compound	space group	method	volume [Å³/atom]	observed
sulfur	P3121	r2SCAN+rVV10	25	S (Fddd): volume = 25.52 Å³/atom (diffraction)
cesium iodate	Pmn21	r2SCAN meta-GGA	21	CsIO3 (R3m): volume = 20.37 Å³/atom (296 K, diffraction)
Bi4MnS7	C2/m	GGA-PBE	25	volume = 24.44 Å³/atom (293 K, diffraction)
N4Si2Ta	P63/mmc	GGA-PBE	12	-
MnFeCo2As2	P21/m	GGA-PBE	13	-
Cu4TiTe4	R3m	r2SCAN meta-GGA	24	-
Ru3Si3Sr2	P4/nmm	r2SCAN meta-GGA	21	-
CuKMo2O8	C2/m	r2SCAN meta-GGA	17	-
CaCdNaPt2	Pmmm	r2SCAN meta-GGA	22	-
NiPTh	P-6m2	r2SCAN meta-GGA	18	-
CuScTe2	P3m1	r2SCAN meta-GGA	26	-
CuO4Sc2	I4/mmm	r2SCAN+rVV10	11	-